{"compound": "CaZn2Cu3", "space_group": "Cmmm", "system": "-1.5% uniaxial strain along [100]", "method": "DFT (PBEsol)", "volume [Å³ per atom]": 15.3}
{"compound": "Cs3YI3Br3", "space_group": "R3m", "system": "at 1 GPa", "method": "PET-OMAD-S (machine-learned potential)", "volume [Å³ per atom]": 46.0}
{"compound": "rhombohedral GaAlO3", "space_group": "R-3c", "method": "DFT (PBEsol)", "volume [Å³ per atom]": 9.2}
{"compound": "rhombohedral potassium yttrium tetrafluoride (KYF4)", "space_group": "R-3m", "system": "under uniaxial strain of -3.6% in the [11-20] direction", "measured": "unstrained KYF4 (P32): volume = 16.39 Å³/atom (293 K, diffraction)", "method": "PET-MAD-S 1.6 (machine-learned potential)", "volume [Å³ per atom]": 15.6}